{"formula": "CeCs2F6", "sg": "P-3m1", "xc": "r2SCAN meta-GGA", "remark": "without LO-TO splitting", "ω_max(Γ) [cm-1]": 507}
{"formula": "Sb2SeS2", "sg": "P3m1", "xc": "r2SCAN meta-GGA", "remark": "without LO-TO splitting", "ω_max(Γ) [cm-1]": 267}
{"formula": "ScKCs2F6", "sg": "Fm-3m", "xc": "r2SCAN meta-GGA", "remark": "without LO-TO splitting", "ω_max(Γ) [cm-1]": 506}
{"formula": "NbRbO3", "sg": "R3m", "xc": "r2SCAN meta-GGA", "remark": "without LO-TO splitting", "ω_max(Γ) [cm-1]": 609}
{"formula": "double perovskite TaScSr2O6", "sg": "P21/c", "xc": "r2SCAN meta-GGA", "remark": "without LO-TO splitting", "ω_max(Γ) [cm-1]": 832}
{"formula": "PtGeS", "sg": "P213", "xc": "r2SCAN meta-GGA", "remark": "without LO-TO splitting", "ω_max(Γ) [cm-1]": 353}
{"formula": "Na3Cu3P2", "sg": "R-3m", "xc": "r2SCAN+rVV10", "remark": "without LO-TO splitting", "ω_max(Γ) [cm-1]": 398}
{"formula": "WCa2O5", "sg": "C2/c", "xc": "r2SCAN meta-GGA", "remark": "without LO-TO splitting", "ω_max(Γ) [cm-1]": 878}
{"formula": "Cu2BaS2", "sg": "P-3m1", "xc": "r2SCAN+rVV10", "remark": "without LO-TO splitting", "ω_max(Γ) [cm-1]": 310}
{"formula": "β-SrCN2", "xc": "DFT (PBEsol)", "remark": "without LO-TO splitting", "ω_max(Γ) [cm-1]": 2022}
{"formula": "LiAs", "sg": "P21/c", "xc": "r2SCAN meta-GGA", "remark": "without LO-TO splitting", "ω_max(Γ) [cm-1]": 364}
{"formula": "TlLi3F6", "sg": "R3", "xc": "r2SCAN meta-GGA", "remark": "without LO-TO splitting", "ω_max(Γ) [cm-1]": 459}
{"formula": "K2Si4O9", "sg": "P212121", "xc": "r2SCAN meta-GGA", "remark": "without LO-TO splitting", "ω_max(Γ) [cm-1]": 1169, "expt.": "K2Si4O9 (P-1): highest zone-centre phonon 1154 cm⁻¹ (powder, micro-Raman)"}
{"formula": "NaH", "sg": "F-43m", "xc": "r2SCAN meta-GGA", "remark": "without LO-TO splitting", "ω_max(Γ) [cm-1]": 627, "expt.": "NaH (Fm-3m): highest zone-centre phonon 500.3 cm⁻¹ (powder, zone-centre TO phonon)"}
{"formula": "BaC4O4", "sg": "C2/m", "xc": "r2SCAN+rVV10", "remark": "without LO-TO splitting", "ω_max(Γ) [cm-1]": 1818}
{"formula": "Pa3NaO8", "sg": "Pm-3m", "xc": "r2SCAN+rVV10", "remark": "without LO-TO splitting", "ω_max(Γ) [cm-1]": 674}